Sc2SnSiSe6 (space group R3)
functional: r2SCAN+rVV10
V/N: 25 Å³/atom

Y$_{2}$PtP$_{2}$S (space group Pm)
functional: r2SCAN+rVV10
V/N: 20 Å³/atom

LaCrGa$_{3}$ (space group Pm$\bar{3}$m)
functional: SCAN
V/N: 20 Å³/atom

Pt$_{3}$RhO$_{5}$ (space group P4$_{2}$/m)
functional: DFT-r2SCAN
V/N: 12 Å³/atom

Al2RuO6 (space group P321)
functional: DFT-r2SCAN
V/N: 9 Å³/atom

magnesium fluosilicate (MgSiF$_{6}$) (space group R$\bar{3}$)
functional: DFT-r2SCAN
V/N: 11 Å³/atom

Cu$_{6}$Co$_{2}$Al$_{5}$Se$_{12}$ (space group P$\bar{4}$m2)
functional: DFT-PBEsol
V/N: 20 Å³/atom

Mo$_{4}$NH$_{2}$ (space group Pbam)
functional: DFT-r2SCAN
V/N: 10 Å³/atom

ZnAu$_{3}$GaSe$_{4}$ (space group P2/m)
functional: r2SCAN+rVV10
V/N: 23 Å³/atom

Ta$_{4}$V$_{13}$Cr$_{3}$B$_{16}$ (space group Pmmm)
functional: DFT-r2SCAN
V/N: 10 Å³/atom

LaAlAs$_{2}$ (space group P2$_{1}$/c)
functional: r2SCAN+rVV10
V/N: 27 Å³/atom

Fe$_{4}$Ir (space group I4/m)
functional: DFT-r2SCAN
V/N: 12 Å³/atom

SnGe$_{2}$Sb (space group C2/m)
functional: r2SCAN+rVV10
V/N: 26 Å³/atom

Ga$_{2}$SiO$_{3}$ (space group P$\bar{1}$)
functional: DFT-r2SCAN
V/N: 15 Å³/atom

Sr$_{3}$Y$_{2}$Sb$_{4}$ (space group I$\bar{4}$)
functional: DFT-r2SCAN
V/N: 34 Å³/atom

lithium iron(III) diphosphate (LiFeP$_{2}$O$_{7}$) (space group P$\bar{1}$)
functional: DFT-r2SCAN
V/N: 11 Å³/atom
measured: LiFeP2O7 (P21): volume 11.51 Å³/atom (diffraction)